DFT results

* rhombohedral PdSrF6 in R-3, neutral Sr self-interstitial (Sr(i)), supercell size: 32 atoms, reference: pure elements: r²SCAN+rVV10 formation energy -7.28 eV
* tetragonal InAg3Mg4 in P4/mmm, neutral In vacancy (V(In)), supercell size: 64 atoms, reference: pure elements: PET-MAD-S 1.6 (machine-learned potential) formation energy 0.56 eV
* cubic Fe5Hf in F-43m: DFT-r2SCAN density of states within about 0.4 eV of the Fermi level 0.396 states/eV per atom, spin polarisation near the Fermi level -19.29 %, largest spin moment on one atom 3.038 μB
* orthorhombic Ni7Pt3(110) surface in Pmm2, 4.2-Å-thick slab: HISS (remark: doubtful: the cells may be in different spin or electronic states, so their differences needn't come from the stated change) density of states within about 0.2 eV of the Fermi level 0.260 states/eV per atom, spin polarisation near the Fermi level -30.95 %, largest spin moment on one atom 1.477 μB
* Hg2Zn3Se2Te3 in R3m: DFT-HSE06 calculated smallest direct gap 0.741 eV
* trigonal Ag7AuCu in P312: DFT (LDA) (remark: doubtful: it includes the strain energy of another functional's geometry) formation energy 0.04 eV per atom
* rhombohedral SnGe3SeTe3 in R3m, neutral Te vacancy (V(Te)) (next to 6 Ge), supercell size: 32 atoms: DFT-HSE06 calculated widest gap near the Fermi level 0.633 eV, calculated gap between filled and empty levels 0.633 eV
* 1T-PtTe2: DFT-PBEsol volume 24.3 Å³ per atom; vs experiment: volume = 24.43 Å³/atom (diffraction)
* Mn2Ir, (010) film, about 7 Å thick, with Co for the outermost Ir: DFT-HSE06 magnetic moment 3.07 μB per atom
* IrAl3 in P63/mmc, Ta substituting for Ir, 25% Ta: DFT-HSE06 density of states within about 0.4 eV of the Fermi level 0.218 states/eV per atom
* orthorhombic NaCN4H3O in Pmma, freestanding sheet, 2 ML: r²SCAN+D3(BJ) (remark: doubtful) electron effective mass 4.21 electron masses
* MgTl2ZnF6 in P4/mmm: DD-PBE0 calculated widest gap near the Fermi level 6.134 eV, calculated gap between filled and empty levels 6.134 eV
* Cs2S in Pnma, neutral Kr interstitial, 48-atom cell, Cs-rich: DFT-PBEsol formation energy 1.36 eV
* tetragonal Ni10Pd2Pt2CoMn in I4/mmm: OFR2 calculated band gap 0.00 eV
* gamma-MoC in P-6m2, Pb substituting for Mo, 1 in 18: BLYP (remark: doubtful: it includes the strain energy of another functional's geometry) substitution energy 7.59 eV
* V3Au2 in I4/mmm: HISS calculated band gap 0.00 eV
* monoclinic Y2Mg9Sr in C2/m, Ca dopant on a Mg site (Ca(Mg)) (site 2 of 3), 1 out of 27: optB88-vdW density of states within about 0.4 eV of the Fermi level 0.791 states/eV per atom
* hexagonal Al3CuY3Si2 in P-62m: HISS calculated band gap 0.00 eV
* H2Ti6O13 in C2/m, neutral O vacancy (site 4 of 7), 42-atom cell: r²SCAN+D3(BJ) net spin moment of the cell 2 μB, largest spin moment on one atom 0.520 μB
* orthorhombic ordered Si0.5Ge0.5 in Imm2, S dopant on a Ge site (S(Ge)) (next to 4 Si), 1 out of 16: DFT-PBEsol (remark: doubtful) substitution energy 0.97 eV
* orthorhombic Sc3Ge4 in Cmcm: DFT-r2SCAN density of states within about 0.4 eV of the Fermi level 0.333 states/eV per atom
* Pd3Ni3Ag2AuIn6 in R3: DFT (LDA) density of states within about 0.4 eV of the Fermi level 0.492 states/eV per atom
* NbRu2Fe in P4/mmm: DFT-PBEsol (remark: without LO-TO splitting) highest zone-center phonon 244 cm⁻¹
* Sc4IrCoNi2 in R-3m: DFT-r2SCAN lattice constant a 4.462 Å, lattice constant c 21.85 Å
* InGa3PAs3 in P1, Sb substituting for As (next to 2 Ga and 2 In), 1 in 12: DFT-r2SCAN lattice constant a 4.056 Å, lattice constant b 7.049 Å, lattice constant c 7.061 Å, mean distance from the doped site to its 4 nearest neighbours 2.646 Å, change in volume per atom 1.540 %
* BaLa2Co in R-3m, (11-20) surface, 4.0 Å film: PET-OMat-S (machine-learned potential) surface energy 0.58 J/m²
* trigonal VNb2HfN4(11-20) surface in P3m1, 5.9-Å-thick slab: DFT-HSE06 (remark: doubtful: it includes the strain energy of another functional's geometry) surface energy 2.27 J/m²
* CdHgV2O6 in P1: HSE06+D3(BJ) electron effective mass 0.47 electron masses
* rhombohedral Al3Mo2V2 in R-3m, W dopant on a Mo site (W(Mo)), 1 out of 8: mBEEF (remark: doubtful: it includes the strain energy of another functional's geometry) substitution energy 0.30 eV
* tetragonal CoNb4As(101) surface in P4/mcc, 7.8-Å-thick slab: vdW-DF-C09 calculated band gap 0.00 eV
* Hf2ZrTiN4 in C2/m, (010) surface, 7.9 Å film: DFT-r2SCAN work function 3.36 eV
* monoclinic Li3HTeO4 in P21/m, neutral O vacancy (V(O)) (next to 1 H), supercell size: 36 atoms, reference: pure elements: r²SCAN+D3(BJ) formation energy 4.23 eV